DFT results

## ZrNbCN in P4/mmm, +2.4% biaxial strain in the (001) plane
PET-OMat-S (machine-learned potential) results
remark: without LO-TO splitting
ω_max(Γ): 583 cm⁻¹

## α-cristobalite SiO2, uniaxially strained by -1% along [001]
non-SCC DFTB (tight binding) results
remark: without LO-TO splitting
ω_max(Γ): 1175 cm⁻¹
measured: unstrained SiO2 (P41212): highest zone-centre phonon 1196 cm⁻¹ (powder, infrared spectroscopy)

## Si4C3Ge in P-43m
GGA-PBE results
remark: without LO-TO splitting
ω_max(Γ): 638 cm⁻¹

## hexagonal GaCN2 in P6_3/mmc, hexagonal
PET-OMAD-S (machine-learned potential) results
remark: without LO-TO splitting
ω_max(Γ): 1938 cm⁻¹